DFT results

V2Se3SH2 (space group #8) by LDA → orientationally averaged effective hole mass (harmonic average) 1.636 m_0
Tl2MgBr2Cl2 (space group #139) by PBEsol → c13 15.98 GPa, c33 46.76 GPa, c44 4.73 GPa, Poisson's ratio from the Hill-averaged bulk and shear moduli 0.337, v_L (polycrystal) 2.693 km/s, speed of sound (shear waves, polycrystal) 1.335 km/s
K2TlPO4 (space group Imm2), +1.5% biaxial strain in the (001) plane by r2SCAN → energy difference ΔE with respect to the unstrained lattice 1.399 meV per atom, average in-plane normal stress (+ tensile, − compressive) 1.106 GPa
VPt4S3Se7 (space group #156) by rev-vdW-DF2 → DOS near E_F (about ±0.4 eV) 0.340 states/eV per atom, spin polarization near the Fermi level 44.38 %, maximum local spin moment 1.399 Bohr magnetons
Ag2CuAlTe4 (space group I-4) by PBEsol → formation enthalpy -0.1 eV atom⁻¹
AuInS2 (space group #84), -0.5% biaxial strain in the (001) plane by r2SCAN (remark: doubtful: it relaxed to a cell whose proportions differ from the given one's by over 8%) → mean atomic volume 30 Å^3/atom
monoclinic Na2Co2TeO6 by r2SCAN+SOC → magnetization M 0.5 Bohr magnetons per atom
Ti3NbCo2 (space group #123) by PBEsol → mean atomic volume 14 Å^3/atom
Y3Pd2In7 (space group #166) by PBEsol → DOS near E_F (about ±0.4 eV) 0.505 states/eV per atom
TiVS3Se (space group #6) by r2SCAN → DOS near E_F (about ±0.2 eV) 0.325 states/eV per atom, spin polarization near the Fermi level 76.19 %, maximum local spin moment 1.191 Bohr magnetons
tantalum monoarsenide (space group #189) by AM05 → calculated band gap 0.0 eV
Sr2Pt4AgAs3 (space group #115) by r2SCAN (remark: doubtful) → DOS near E_F (about ±0.2 eV) 0.419 states/eV per atom
VNi8 (space group I4/mmm) by PBEsol → formation enthalpy -0.1 eV atom⁻¹
NbWCo10 (space group #149), at 3 GPa by PBEsol → mean atomic volume 11 Å^3/atom
Ta3Ni (space group #65), at 8 GPa by PBEsol+DMFT → long-time d-shell moment in the paramagnet (maximum over sites) 0.071 Bohr magnetons, largest instantaneous d-shell magnetic moment 1.047 Bohr magnetons, quasiparticle mass renormalization 1.069
CsIBr6 (space group #148) by DD-r2SCANH → calculated band gap 3.3 eV
Sr4ZnO5 (space group #79) by rigid-ion Morse (force field) → lowest zone-center optical phonon frequency (negative if imaginary) -58.75 cm⁻¹
KGaSnS4 (space group #82) by PBEsol → c33 21.89 GPa, c44 8.73 GPa, Poisson's ratio from the Hill-averaged bulk and shear moduli 0.275, v_L (polycrystal) 3.247 km/s, speed of sound (shear waves, polycrystal) 1.808 km/s, θ_D from the mean sound velocity 197.9 K
TaNb2W4Mo (space group #166) by MACE-MPA-0 (machine-learned potential) → lowest zone-center optical phonon frequency (negative if imaginary) 119.9 cm⁻¹
Hf2CN (space group C2/m), at 3 GPa by PBEsol → DOS near E_F (about ±0.2 eV) 0.222 states/eV per atom
chalcopyrite zinc tin antimonide by BEEF-vdW → formation enthalpy -0.1 eV atom⁻¹
ZnAl2B6 (space group #191), P6/mmm order with 42% unlike pairs by r2SCAN → mean atomic volume 9 Å^3/atom
Ti4CuRh (space group #123) by SevenNet-0 (machine-learned potential) → formation enthalpy -0.4 eV atom⁻¹
Mg3IrO6 (space group #148), -2% biaxial strain in the (0001) plane by OFR2 → DOS near E_F (about ±0.4 eV) 0.617 states/eV per atom
Ba2MnMoO6 (space group P4/mmm) by MACE-MPA-0 (machine-learned potential) → mean atomic volume 14 Å^3/atom; vs measured: Ba2MnMoO6 (Fm-3m): volume = 13.62 Å³/atom (diffraction)
SrMg2Au2In2 (space group #166) by rMS-RPBEl → formation enthalpy -0.5 eV atom⁻¹
Co5Pd (space group #164) by r2SCAN → formation enthalpy 0.0 eV atom⁻¹
Zr6Pb2O (space group #164) by PBEsol → ρ_calc 9.078 g/cm3, avg. NN distance r_NN 2.446 Å, a-axis lattice constant 6.345 Å, c lattice constant 5.130 Å, first-shell ⟨d⟩ at the Zr site 2.248 Å
CaLaAuCu (space group #216) by PBEsol → formation enthalpy -0.4 eV atom⁻¹
CrMn2AuN (space group P4/mmm) by r2SCAN → DOS near E_F (about ±0.2 eV) 0.499 states/eV per atom, spin polarization near the Fermi level 39.64 %, maximum local spin moment 3.712 Bohr magnetons
Ta2VWN4 (space group #156) by PBEsol → mean atomic volume 10 Å^3/atom
CuAgSbO3 (space group #7) by evGW@r2SCAN → calculated band gap 2.4 eV